| crystal | symmetry | case | functional | remark | average volume per atom [Å³ per atom] | measured |
|---|---|---|---|---|---|---|
| trigonal V₂SnS₄Se₂ | P3m1 | - | r²SCAN+rVV10 | doubtful | 20.3 | - |
| trigonal Mg₂BeCd₃Te₆ | P3m1 | -0.5% (0001) biaxial strain | r²SCAN | - | 32.5 | - |
| hexagonal Hf₂Sn | P6₃/mmc | - | r²SCAN | - | 21.3 | - |
| NaIF | I4/mmm | - | HSE | - | 24.4 | - |
| trigonal GeWS₂Se₂ | P-3m1 | - | r²SCAN+rVV10 | - | 20.2 | - |
| rhombohedral B₂Al₅As₄Bi₃ | R3m | at a pressure of 1 GPa | GGA-PBEsol | - | 23.2 | - |
| cubic Y₄P₃Bi | Pm-3m | at a pressure of 1 GPa | r²SCAN | - | 24.8 | - |
| ZnP2 | R3m | - | r²SCAN+rVV10 | - | 15.7 | ZnP2 (P43212): volume = 19.82 Å³/atom (diffraction) |
| rhombohedral HfOBr₂ | R3m | at a pressure of 0.5 GPa | HSE06+D3 | - | 20.3 | - |
| monoclinic RbAlI₄O₁₂ | C2 | - | r²SCAN | - | 16.1 | - |
| rhombohedral Ta₃Sc₂S₆ | R32 | - | GGA-PBEsol | - | 17.0 | - |
| trigonal Ba₃ZnTaNbO₉ | P3m1 | - | r²SCAN | - | 13.8 | - |
| Sr4AuIn3 | Pmm2 | - | SevenNet-0 (machine-learned potential) | - | 34.9 | - |
| trigonal BaRhO₆I | P312 | at a pressure of 10 GPa | HSE | doubtful: two programs disagree under PBEsol | 13.9 | - |
| C6H6In2Cl2Se4 | P-1 | at 1 GPa | r²SCAN+D4 | - | 16.7 | - |
| L12 Pd₃Pb | - | - | r²SCAN+rVV10 | - | 16.6 | volume = 16.16 Å³/atom (diffraction) |
| trigonal Zr₂TiS₂Se₄ | P-3m1 | - | r²SCAN+rVV10 | - | 23.5 | - |
| trigonal HfTaSe₄ | P-3m1 | +0.5% (0001) biaxial strain | rev-vdW-DF2 | - | 23.4 | - |
| tetragonal Ba₂TiSnO₆ | P4/mmm | P4/mmm site ordering, fraction of unlike pairs = 33% | HSE | - | 13.3 | - |
| orthorhombic Ca₂Ni₆Cu₃Ag | Imm2 | +0.75% strain applied along the [001] axis | MACE-MPA-0 (machine-learned potential) | - | 14.9 | - |
| Zr2Nb2Ge3 | C2/m | - | HSE | - | 18.3 | - |
| W8Pt | I4/mmm | at 4 GPa | GAM | - | 15.7 | - |
| cubic NbV₄Rh | F-43m | - | optPBE-vdW | - | 14.5 | - |
| rhombohedral Ag₄CrNi₃O₈ | R-3m | - | PBE+U | - | 11.2 | - |
| monoclinic K₄NiPdS₄ | C2/m | - | HSE | - | 23.7 | - |
| tetragonal Mg₂ZnSe₂Te | I-4m2 | - | GGA-PBEsol | - | 27.0 | - |
| tetragonal Y₅LiIn₄ | P4/mmm | at a pressure of 1 GPa | GGA-PBEsol | - | 24.8 | - |
| orthorhombic Li₃NbS₂Se₂ | Cmm2 | - | HSE | - | 29.4 | - |
| Cd5Mg3S7Te | Cm | - | r²SCAN | - | 25.4 | - |
| B1 scandium monoantimonide | - | - | GGA-PBEsol | - | 24.5 | volume = 25.05 Å³/atom (diffraction) |
| monoclinic OsS₂Br₁₂ | C2/m | - | r²SCAN+rVV10 | - | 31.0 | - |
| cubic potassium astatide (KAt) | F-43m | - | PET-MAD-S 1.6 (machine-learned potential) | - | 70.2 | - |